First-principles data

According to GAM, orthorhombic CdHg3Te4 (cadmium mercury telluride) [Pmn21, No. 31] ((001) plane strained biaxially by -0.75%) has a calculated energy gap of 0.0 eV.
At the DFT-PBEsol level, cubic GePbV6 [Pm-3, No. 200] (pressure: 6 GPa) shows a calculated energy gap of 0.0 eV.
According to rSCAN, rhombohedral CaCrF6 (calcium chromium fluoride) [R-3m, No. 166] (same cell size and shape as SrCrF6) has a calculated energy gap of 0.0 eV.
According to hybrid DFT (HSE06), orthorhombic Ti-Ir compound Ti3Ir [Immm, No. 71] has a calculated energy gap of 0.0 eV. Experiment gives Ti3Ir (A15, Pm-3n) a band gap of 0 eV (a metal, no gap).
At the GW (G0W0 from r2SCAN) level, triclinic C14H4Se12 [P-1, No. 2] (same cell size and shape as C14H4S12) shows a calculated energy gap of 1.7 eV.
At the sX-LDA level, tetragonal AgAl3Bi2Se2 (silver aluminum bismuth selenide) [P-4m2, No. 115] (pressure: 3 GPa) shows a calculated energy gap of 0.2 eV.
According to DFT-PBEsol, orthorhombic GeO4Zr [Cmmm, No. 65] has a calculated energy gap of 1.3 eV.
According to HSE06+D3, Sb2Se2Te [R3m] has a calculated energy gap of 0.6 eV.
According to BEEF-vdW, tetragonal Hf-Pd-Sn compound HfPd9Sn2 [P4/mmm, No. 123] has a calculated energy gap of 0.0 eV.
According to HSE06@PBE, cubic FK3S [Pm-3m, No. 221] has a calculated energy gap of 3.5 eV.
According to HSE03, cubic Ta-Mn-Co-Al compound TaMnCoAl [F-43m, No. 216] ((110) plane strained biaxially by +0.8%) has a calculated energy gap of 1.2 eV.
According to DFT (LDA), tetragonal Ga2InPt8Ti2Zn3 [I4/mmm, No. 139] has a calculated energy gap of 0.0 eV.
At the hybrid DFT (HSE06) level, rhombohedral NaLu2NbO6 (sodium lutetium niobium oxide) [R3, No. 146] (R3 ordered phase, 75% dissimilar pairs) shows a calculated energy gap of 5.7 eV.
According to hybrid DFT (HSE06), Mg2GeO4 [Imma] has a calculated energy gap of 5.0 eV. When Mg2GeO4 (spinel, Fd-3m) is measured, the optical gap is 5.1 eV (film, spectroscopic ellipsometry).
At the DFT (r2SCAN) level, orthorhombic Mg-Sc-In compound Mg2ScIn3 [Cmmm, No. 65] (same cell size and shape as Mg2YIn3) shows a calculated energy gap of 0.0 eV.
At the DFT (r2SCAN) level, monoclinic Rb2LaBiS4 (rubidium lanthanum bismuth sulfide) [P2/m, No. 10] (pressure: 1 GPa) shows a calculated energy gap of 2.3 eV.
At the hybrid DFT (HSE06) level, tetragonal TiCu5As (titanium copper arsenide) [P4/mmm, No. 123] (same cell size and shape as TiNi5As) shows a calculated energy gap of 0.0 eV.
According to DD-r2SCANH, tetragonal CSe2 [P42/mnm, No. 136] has a calculated energy gap of 4.6 eV.
According to hybrid DFT (HSE06), In2BP2As [Cm] has a calculated energy gap of 0.7 eV.
According to rev-vdW-DF2, monoclinic CuMoP2Se6 [C2, No. 5] has a calculated energy gap of 0.0 eV.
According to WC, K2NiF4-type Ba2O4Sn (under +4.5% shear between [110] and [001]) has a calculated energy gap of 2.7 eV.
According to PBEsol+DMFT, cubic V [Im-3m, No. 229] ((111) plane strained biaxially by -2%) has a calculated energy gap of 0.0 eV. As measured, unstrained V (Im-3m) has a band gap of 0 eV (a metal, no gap).
At the hybrid DFT (HSE06) level, hexagonal WTa3Te8 (tungsten tantalum telluride) [P-6m2, No. 187] (pressure: 4 GPa) shows a calculated energy gap of 0.0 eV.
According to v2-sregTM, cubic BiTe (bismuth telluride) [Fm-3m, No. 225] has a calculated energy gap of 0.0 eV.
According to r2SCAN+rVV10, rhombohedral CN4NbZr4 [R3m, No. 160] ((0001) plane strained biaxially by +3.6%) has a calculated energy gap of 0.0 eV.
According to r2SCAN+rVV10, HfMo5 [Cmmm] has a calculated energy gap of 0.0 eV.
According to HSE06+D3, monoclinic C6H3Cl3 [C2/c, No. 15] has a calculated energy gap of 4.9 eV.
At the hybrid DFT (HSE06) level, trigonal Cd2Mg2Se3Te [P3m1, No. 156] shows a calculated energy gap of 1.4 eV.
According to TPSS, rock-salt MgSe (pressure: 2 GPa) has a calculated energy gap of 2.1 eV. In experiments on MgSe (zinc blende, F-43m) at ambient pressure, the band gap is 4.05 eV (300 K).
At the hybrid DFT (HSE06) level, Mo4Te5S3 [Cm] (+1.5% shear strain between [001] and [010]) shows a calculated energy gap of 1.1 eV.
According to GW (G0W0 from PBEsol), rhombohedral AsCl3 [R-3, No. 148] (pressure: 6 GPa) has a calculated energy gap of 4.6 eV.
At the hybrid DFT (HSE06) level, B20 NiSi [P213] (+4.5% shear strain between [001] and [110]) shows a calculated energy gap of 0.0 eV. Measurements on unstrained NiSi (Pnma) find a band gap of 0 eV (a metal, no gap).